{"compound": "SbVC2", "system": "isolated sheet, in-plane ε_xx = ε_yy = +2.4%", "method": "optB88-vdW", "remark": "doubtful", "ionization potential [eV]": 5.77}
{"compound": "Mn6RuPdN2", "space_group": "P4/mmm", "method": "SevenNet-0 (machine-learned potential)", "remark": "without LO-TO splitting", "highest-frequency Γ mode without LO–TO splitting [1/cm]": 569}
{"compound": "Cd2Zn4S3Te3", "space_group": "Cm", "system": "under biaxial strain of +2% in the (001) plane", "method": "r2SCAN meta-GGA", "CBM effective mass [m₀]": 0.14}
{"compound": "Mg4SnSiO8", "space_group": "P3m1", "system": "+1.5% uniaxial strain along [0001]", "method": "DFT (PBEsol)", "orientationally averaged effective hole mass (harmonic average) [m₀]": 3.570, "total energy per atom referenced to zero strain [meV per atom]": 2.016, "uniaxial stress (+ tensile, − compressive) [GPa]": 4.057}
{"compound": "HfMn3Fe3SiGe5", "space_group": "P2", "system": "under biaxial strain of +0.8% in the (100) plane", "method": "r2SCAN meta-GGA", "magnetization M [μ_B/atom]": 1.00}
{"compound": "K4CdP2", "space_group": "R-3m", "system": "ε_[0001] = +3%, uniaxial", "method": "DFT-LDA", "remark": "doubtful", "mean clamped-ion dielectric constant": 5.105, "directionally averaged long-wavelength refractive index": 2.259}
{"compound": "delafossite AgInO2", "space_group": "R-3m", "method": "MACE-MPA-0 (machine-learned potential)", "E_form [eV per atom]": -1.18}
{"compound": "ferberite (FeWO4)", "space_group": "P2/c", "system": "spins ferromagnetic", "method": "r2SCAN meta-GGA", "DOS within ~0.4 eV of E_F [states/eV per atom]": 0.407, "spin polarisation in the vicinity of the Fermi level [%]": -99.40, "maximum spin magnetic moment on a single atom [μ_B]": 3.715, "measured": "FeWO4 (P2/c): ordered moment = 4.75 μB (for Fe, 30 K, neutron powder diffraction)"}
{"compound": "Ru", "space_group": "Im-3m", "method": "DFT (PBEsol)", "average volume per atom [Å^3/atom]": 13.7, "measured": "Ru (P63/mmc): volume = 13.55 Å³/atom (diffraction)"}
{"compound": "NbWV2O8", "space_group": "P2/m", "system": "ε_[100] = +2%, uniaxial", "method": "DFT (PBE)", "magnetization M [μ_B/atom]": 0.34}
{"compound": "Pt3NiGe2Si2", "space_group": "Pm", "system": "+3% shear deformation between [010] and [100]", "method": "SevenNet-0 (machine-learned potential)", "total energy per atom referenced to zero strain [meV per atom]": 1.268, "shear stress [GPa]": 0.882}
{"compound": "YIn2AlO6", "space_group": "R3", "system": "ε_[0001] = +0.8%, uniaxial", "method": "r2SCAN meta-GGA", "lattice parameter a [Å]": 5.377, "c-axis length [Å]": 14.49, "D_calc [g/cm³]": 6.060, "mean nearest-neighbour (NN) spacing [Å]": 2.010, "shortest center-to-vertex distance in the In coordination polyhedron [Å]": 2.110, "longest In bond length in the first coordination shell [Å]": 2.304}
{"compound": "CdHgZn2S4", "space_group": "P3m1", "method": "HSE06 hybrid DFT", "calculated E_g (direct) [eV]": 1.734}
{"compound": "SiO2", "space_group": "Ima2", "system": "under biaxial strain of +0.5% in the (001) plane", "method": "PBE+D3", "average volume per atom [Å^3/atom]": 18.2, "measured": "unstrained SiO2 (P3121): volume = 12.58 Å³/atom (diffraction)"}
{"compound": "LaYTe3", "space_group": "P3m1", "method": "DFT-LDA", "E_form [eV per atom]": -1.36}
{"compound": "SnGeSi2O8", "space_group": "C2/m", "method": "DFT (PBE)", "average volume per atom [Å^3/atom]": 9.6}
{"compound": "HfZrIrP", "space_group": "Pm", "method": "DFT-LDA", "average volume per atom [Å^3/atom]": 17.1}
{"compound": "CdZnSe2", "space_group": "P3m1", "system": "at the lattice parameters of CdZnS2", "method": "DFT-LDA", "CBM effective mass [m₀]": 0.09}
{"compound": "Mn2HgTe3", "space_group": "I-4m2", "system": "ferromagnetic", "method": "DFT (PBEsol)", "E_form [eV per atom]": 0.04}
{"compound": "rock-salt PbSe", "method": "r2SCAN meta-GGA", "E_form [eV per atom]": -0.68, "measured": "formation enthalpy = -24.6 kcal/mol, or -0.533 eV/atom (clausthalite)"}
{"compound": "BaSrRu2O6", "space_group": "P4/mmm", "method": "MACE-MPA-0 (machine-learned potential)", "C44 [GPa]": 67.39}
{"compound": "InGaTe2", "space_group": "I222", "system": "at p = 3 GPa", "method": "MACE-MPA-0 (machine-learned potential)", "average volume per atom [Å^3/atom]": 28.1}
{"compound": "WGeSi", "space_group": "Cmcm", "system": "+1.6% [100] uniaxial strain, lateral dimensions fixed", "method": "DFT-LDA", "remark": "doubtful", "DOS within ~0.2 eV of E_F [states/eV per atom]": 0.154}
{"compound": "PbZrO3", "space_group": "P4mm", "method": "r2SCAN meta-GGA", "mean nearest-neighbour (NN) spacing [Å]": 2.135, "lattice parameter a [Å]": 4.134, "average Zr-site bond length (5 nearest neighbors) [Å]": 2.070}
{"compound": "perovskite-type RbNbO3", "space_group": "Amm2", "method": "r2SCAN meta-GGA", "average volume per atom [Å^3/atom]": 13.8, "measured": "volume = 13.63 Å³/atom (300 K, diffraction)"}
{"compound": "TiPbSe2Te2", "system": "isolated sheet, at the lattice parameters of TiSnSe2Te2", "method": "DFT (PBEsol)", "remark": "doubtful", "vacuum work function [eV]": 4.99}
{"compound": "CaPbS2", "space_group": "P4/mmm", "method": "revPBE", "CBM effective mass [m₀]": 0.17}
{"compound": "GaAlP2", "space_group": "R3m", "method": "r2SCAN+D3(BJ)", "lowest optical phonon frequency at Γ (imaginary shown as negative) [1/cm]": 85.17, "mean clamped-ion dielectric constant": 10.32, "directionally averaged long-wavelength refractive index": 3.212}
{"compound": "Zn3As2", "space_group": "Ia-3", "system": "+2% biaxial strain in the (001) plane", "method": "r2SCAN meta-GGA", "total energy per atom referenced to zero strain [meV per atom]": 3.941, "mean in-plane stress σ_∥ (positive = tensile) [GPa]": 1.734}
{"compound": "Pd2InP", "space_group": "Pmn2_1", "method": "PET-OMAD-S (machine-learned potential)", "Hill-averaged shear modulus G_H [GPa]": 39.35, "Young's modulus (Voigt–Reuss–Hill average) [GPa]": 107.3, "polycrystalline Poisson's ratio ν (Hill average)": 0.363, "longitudinal sound velocity v_l (polycrystalline) [km/s]": 4.488, "transverse elastic wave velocity in the polycrystal [km/s]": 2.083, "θ_D^el [K]": 274.8}
{"compound": "MgZn3O4", "space_group": "P3m1", "system": "under biaxial strain of -1.6% in the (0001) plane", "method": "r2SCAN meta-GGA", "lattice parameter a [Å]": 3.199, "c-axis length [Å]": 10.53, "D_calc [g/cm³]": 5.060, "mean nearest-neighbour (NN) spacing [Å]": 1.961, "shortest center-to-vertex distance in the Zn coordination polyhedron [Å]": 1.963, "longest Zn bond length in the first coordination shell [Å]": 1.975}
{"compound": "Y2Sc2InN5", "space_group": "R3m", "method": "DFT (PBEsol)", "lattice parameter a [Å]": 3.314, "c-axis length [Å]": 40.02, "D_calc [g/cm³]": 5.921, "mean nearest-neighbour (NN) spacing [Å]": 2.314, "shortest center-to-vertex distance in the Y coordination polyhedron [Å]": 2.358, "longest Y bond length in the first coordination shell [Å]": 2.399}